Calculated properties

Compound & Method & V/N [Å³ per atom] & expt. \\
\hline
B1 potassium hydride & DFT-PBE & 23 & volume 23.15 Å³/atom (diffraction) \\